Formula & Symmetry & System & Theory & Remark & Result & experiment \\
\hline
TiW2CN2 & #38 & - & PBEsol & doubtful & density of states within about 0.2 eV of the Fermi energy 0.066 states/eV per atom & - \\
B2 AlPd & - & - & MEAM (force field) & - & atomic volume 13 Å3/atom & - \\
cubic CsHgCl3 & - & -0.75% [110] uniaxial strain & PBEsol+D3 & - & atomic volume 29 Å3/atom & unstrained CsHgCl3 (Pm-3m): volume 32.20 Å³/atom (diffraction) \\
Pb3S2Se & P-3m1 & -3% biaxial strain in the (0001) plane, other dimensions held & HSE06 & - & calculated lowest direct band-gap energy E_dir 0.452 eV & - \\
PbGeSiN4 & #24 & cell parameters taken from SnGeSiN4 & HSE06@PBE & - & calculated lowest direct band-gap energy E_dir 2.077 eV & - \\
tetragonal zirconia & - & - & SevenNet-0 (machine-learned potential) & - & atomic volume 12 Å3/atom & volume 11.13 Å³/atom (diffraction) \\
AuScSe2 & #156 & (11-20) plane strained biaxially by -1.2% & PBEsol & - & min. optical phonon freq. at Γ (imag. as negative) 65.79 cm-1 & - \\
Li2HOCl & Pnma & +2.4% biaxial strain in the (001) plane & PBEsol & - & CBM effective mass 0.56 m₀ & - \\
RuNiGe2 & P21 & - & SevenNet-0 (machine-learned potential) & - & Voigt–Reuss–Hill shear modulus 13.88 GPa; modulus of elasticity (Hill average) 40.24 GPa; VRH Poisson's ratio 0.450; polycrystalline longitudinal sound velocity 4.087 km/s; vt (polycrystal) 1.238 km/s; θD from the mean sound velocity 174.3 K & - \\
MnCoPd & I4mm & - & PET-OMat-S (machine-learned potential) & - & bulk modulus K 143 GPa & - \\
PbB2VO6 & #148 & - & PBEsol & - & magnetization M 0.1 μ_B/atom & - \\
MgZnS2 & #8 & (001) plane strained biaxially by +1.2% & PBEsol & - & calculated lowest direct band-gap energy E_dir 2.587 eV & - \\